Calculated properties

orthorhombic LaYSe3 (Fdd2) / SOGGA11 / calculated band gap: 2.07 eV
ZrHf2SSe5 (P3m1), -1.5% uniaxial strain along [11-20], other dimensions held / r2SCAN0 / calculated band gap: 1.76 eV
rhombohedral ordered In0.25Ga0.25Al0.5N (R3m) / LDA / volume: 11.6 Å³/atom
monoclinic Ca2Fe2Ge2C (C2/m) / PBEsol (remark: without LO-TO splitting) / highest zone-center phonon frequency: 877 cm-1
galena (PbS) (Fm-3m) / PBEsol (remark: without LO-TO splitting) / highest zone-center phonon frequency: 72 cm-1; vs experimental value: highest zone-centre phonon = 65.04 cm⁻¹ (300 K, zone-centre TO phonon)
triclinic LaY5Mo2O12 (P1) / r2SCAN / net magnetic moment: 0.30 μB/atom
tetragonal ordered Ba0.5Ca0.5Y2 (P4/mmm) / SevenNet-0 (machine-learned potential) / volume: 37.9 Å³/atom
rhombohedral Be2Zn5S5Te2 (R3m) / r2SCANh+SOC / calculated band gap: 1.06 eV
rhombohedral Y3As2 (R-3m) / PBEsol / volume: 26.9 Å³/atom
tetragonal Cu2HgI4 / PET-MAD-S 1.6 (machine-learned potential) (remark: without LO-TO splitting) / highest zone-center phonon frequency: 147 cm-1
trigonal HfTi2S6 (P-31m), -1.5% biaxial strain parallel to (0001), zero out-of-plane strain / HSE06+D3(BJ) / calculated band gap: 0.63 eV
tetragonal ZrTi2W (P4/mmm) / EAM (force field) / elastic constant C44: 97.04 GPa / Poisson's ratio (Hill average): 0.335 / longitudinal speed of sound in a polycrystal: 5.210 km/s / transverse speed of sound in a polycrystal: 2.593 km/s / elastic Debye temperature: 330.9 K